Computed values

Zr3Ni4Bi2Sb2 (space group I-42m, #121); mBJ; computed band gap Eg 0.48 eV
FeCo2Si2 (space group Pmma); PBEsol; computed band gap Eg 0.00 eV
ScAs, (001) film, about 14 Å thick, with Y for the outermost Sc; N12-SX; computed band gap Eg 0.00 eV
Al3In2As2Sb3 (space group Cm); GW (G0W0@HSE06); computed band gap Eg 1.51 eV
NbW3Mo2 (space group P4/mmm, #123), (110)-oriented surface, thickness t = 8.9 Å; HSE06; computed band gap Eg 0.00 eV
Ni3S2 (space group R32), (0001) surface, 4.7 Å film; PBEsol; computed band gap Eg 0.00 eV; vs observed: bulk Ni3S2 (R32): band gap = 0 eV (a metal, no gap)
CeSiO4 (space group I4_1/amd, #141); HSE06; computed band gap Eg 3.31 eV
Cu3Au-type PtNi3, (111)-oriented surface, thickness t = 8.3 Å; HSEsol; computed band gap Eg 0.00 eV
KGaPo2 (space group I4/mcm, #140), (101)-oriented surface, thickness t = 5.5 Å; HSE06; computed band gap Eg 2.09 eV
Sr2AgGe2 (space group C2/m, #12); HISS; computed band gap Eg 0.00 eV
AuAg4In (space group P3m1), (11-20) surface, 7.4 Å film; HSE06; computed band gap Eg 0.00 eV
CaSbO4 (space group P-1, #2); HSEsol; computed band gap Eg 4.42 eV
In4Ga2Sb5P (space group C2, #5); HSE06; computed band gap Eg 0.00 eV
Y5Te (space group P4/mmm, #123), (110)-oriented surface, thickness t = 5.4 Å; HSE06; computed band gap Eg 0.00 eV
Nb4AuSiC2 (space group P-6m2, #187), (11-20)-oriented surface, thickness t = 6.3 Å; HSEsol; computed band gap Eg 0.00 eV
Mn2Fe (space group C2/m, #12); HISS; computed band gap Eg 0.00 eV
CoNi5 (space group P4/mmm, #123), (101)-oriented surface, thickness t = 4.8 Å; r2SCAN; computed band gap Eg 0.00 eV
LuSeO3Cl (space group Pnma, #62), (010)-oriented surface, thickness t = 3.4 Å; HISS; computed band gap Eg 6.86 eV
CsRbSc2S4 (space group Pm, #6); WC; computed band gap Eg 1.70 eV
Mg4PtPdGe2, (11-20) film, roughly 9 Å in thickness, outermost Mg sites occupied by Zn; HSE06; computed band gap Eg 0.00 eV
HfPtPd2, (100) film, ~10 Å thick ({110} of the parent tetragonal lattice), outermost Pd replaced by Cu; HSE06; computed band gap Eg 0.00 eV
Ti2W2CN (space group I-4m2, #119), (100)-oriented surface, thickness t = 6.3 Å; r2SCAN; computed band gap Eg 0.00 eV
Sc6PtSe5 (space group C2/m), (010) surface, 5.7 Å film; HSE06; computed band gap Eg 0.54 eV
Hf3ZrIr2Ga6 (space group R3m, #160); r2SCAN; computed band gap Eg 0.00 eV
CaPbBi2As2O12 (space group C2); LDA; computed band gap Eg 1.07 eV
Fe (space group R-3m, #166), (0001)-oriented surface, thickness t = 19.3 Å; HSE06; computed band gap Eg 0.00 eV; vs observed: bulk Fe (Im-3m): band gap = 0 eV (a metal, no gap)
Be2ZnSe3 (space group Cc, #9), (010)-oriented surface, thickness t = 11.3 Å; HSE06; computed band gap Eg 3.49 eV
AcOCl (space group P4/nmm), (100) surface, 10.5 Å film; SCAN; computed band gap Eg 4.26 eV
Hf3Zn2In (space group P4/mmm), (110) surface, 8.5 Å film; PBEsol; computed band gap Eg 0.00 eV
KAuC2 (space group P4/mmm, #123), (110)-oriented surface, thickness t = 9.0 Å; BEEF-vdW; computed band gap Eg 2.11 eV
Ta2RuN3 (space group P-62m, #189), (10-10)-oriented surface, thickness t = 4.4 Å; HSE06; computed band gap Eg 0.00 eV
MnNi3Ga (space group C2/c, #15), (001)-oriented surface, thickness t = 8.2 Å; PBEsol+DMFT; computed band gap Eg 0.00 eV